{"formula": "Zn₂Be₂S₃Se", "sg": "#156", "xc": "LDA", "mean electron effective mass [m_e]": 0.24}
{"formula": "Ti4W3IrSi8", "sg": "Pm", "case": "+3% uniaxial strain along [010]", "xc": "PET-MAD-S 1.6 (machine-learned potential)", "remark": "doubtful: it relaxed to a cell whose proportions differ from the given one's by over 8%", "volume [Å³/atom]": 14.3}
{"formula": "rocksalt hafnium nitride", "xc": "GGA-PBEsol", "bulk modulus [GPa]": 294, "measured": "bulk modulus 306 GPa (rock salt, from single-crystal elastic constants)"}
{"formula": "MgTe", "sg": "F-43m", "xc": "r²SCAN", "melting point [K]": 1486, "measured": "MgTe (β, wurtzite, P63mc): melting point 1360 K"}
{"formula": "CrTaP₈", "sg": "#5", "case": "-2% equibiaxial strain in (001)", "xc": "GGA-PBEsol", "volume [Å³/atom]": 15.2}
{"formula": "ordered W₀.₅Mo₀.₅O₃", "case": "freestanding sheet, uniaxial Δa/a0 = +1.5% at fixed transverse dimensions, with a the shortest lattice vector", "xc": "GGA-PBE", "remark": "doubtful", "electron affinity [eV]": 6.89}
{"formula": "PbGe₅", "sg": "#119", "xc": "GGA-PBEsol", "volume [Å³/atom]": 25.5}
{"formula": "β-mercury sulfide", "xc": "GGA-PBEsol", "shear modulus (Hill average) [GPa]": 15.66, "Young's modulus (Hill average) [GPa]": 43.22, "elastic constant C11 [GPa]": 70.82, "elastic constant C12 [GPa]": 54.86, "elastic constant C44 [GPa]": 24.52, "Poisson's ratio (Hill average)": 0.380, "measured": "C11 81.3 GPa (cubic), C12 62.2 GPa (β, 300 K), C44 26.4 GPa (cubic)"}
{"formula": "HfNbTa2Si2", "sg": "Amm2", "case": "at 6 GPa", "xc": "r²SCAN", "lattice constant a [Å]": 4.536, "lattice constant b [Å]": 3.549, "lattice constant c [Å]": 12.23, "density [g/cm³]": 11.63, "mean distance to the nearest neighbour [Å]": 2.580, "mean distance from the Hf site to its 10 nearest neighbours [Å]": 2.859}
{"formula": "lead metaantimonate", "sg": "#146", "xc": "PBE+D3(BJ)", "hole mass (harmonic mean over directions) [m_e]": 3.210}
{"formula": "ordered Ga₀.₅Al₀.₅As", "sg": "#115", "case": "lattice parameters set to GaAlP₂ values", "xc": "HSE06@PBE", "theoretical smallest direct gap [eV]": 1.987}
{"formula": "Mo₃WS₃Se₅", "sg": "#156", "case": "-1.2% equibiaxial strain in (0001)", "xc": "PBE+D3(BJ)", "volume [Å³/atom]": 18.4}
{"formula": "ZrTiSe4", "sg": "P-4m2", "xc": "GGA-PBEsol", "volume [Å³/atom]": 22.0, "measured": "ZrTiSe4 (P2/m): volume 23.13 Å³/atom (diffraction)"}
{"formula": "Ge7C", "sg": "P3m1", "xc": "GFN1-xTB (tight binding)", "density of states within about 0.2 eV of the Fermi level [states/eV per atom]": 0.124, "elastic constant C11 [GPa]": 92.51, "elastic constant C12 [GPa]": 112.8, "elastic constant C13 [GPa]": 56.31, "elastic constant C33 [GPa]": 159.0, "elastic constant C44 [GPa]": 24.09}
{"formula": "Hf₂SeSCl₄", "sg": "#123", "xc": "PET-MAD-S 1.6 (machine-learned potential)", "shear modulus (Hill average) [GPa]": 30.67, "Young's modulus (Hill average) [GPa]": 78.24, "elastic constant C11 [GPa]": 120.4, "elastic constant C12 [GPa]": 12.68, "elastic constant C13 [GPa]": 18.50, "elastic constant C33 [GPa]": 198.4}
{"formula": "cubic perovskite thallium cadmium chloride", "xc": "GGA-PBEsol", "volume [Å³/atom]": 27.1, "measured": "TlCdCl3 (Pnma): volume 26.44 Å³/atom (diffraction)"}
{"formula": "SnTiPb₂O₆", "sg": "#25", "case": "+1.5% equibiaxial strain in (001), other strain components zero", "xc": "LDA", "theoretical smallest direct gap [eV]": 1.947}
{"formula": "CdPbSe₂", "sg": "#166", "xc": "LDA", "lowest optical phonon at the zone centre (negative if imaginary) [cm⁻¹]": 69.47}
{"formula": "ordered W₀.₂₅Mo₀.₇₅O₃", "case": "freestanding sheet, strained -2% along both in-plane axes", "xc": "LDA", "remark": "doubtful", "electron affinity [eV]": 7.61}
{"formula": "Ge₃C", "sg": "#156", "xc": "GFN1-xTB (tight binding)", "volume [Å³/atom]": 18.4}
{"formula": "scandium tantalate", "sg": "#115", "xc": "SevenNet-l3i5 (machine-learned potential)", "volume [Å³/atom]": 10.8}
{"formula": "lithium indium telluride", "sg": "#166", "xc": "GGA-PBEsol", "elastic constant C33 [GPa]": 45.48, "elastic constant C44 [GPa]": 21.16, "Poisson's ratio (Hill average)": 0.252, "longitudinal speed of sound in a polycrystal [km/s]": 3.224, "transverse speed of sound in a polycrystal [km/s]": 1.856, "elastic Debye temperature [K]": 206.4}
{"formula": "ordered Hf₀.₅Ti₀.₅N", "sg": "#123", "xc": "AM05", "volume [Å³/atom]": 10.5}
{"formula": "GeSSe", "case": "freestanding sheet, strained +4% along both in-plane axes", "xc": "LAK", "remark": "doubtful: it includes the strain energy of another functional's geometry", "energy relative to the unstrained cell [meV/atom]": 24.66}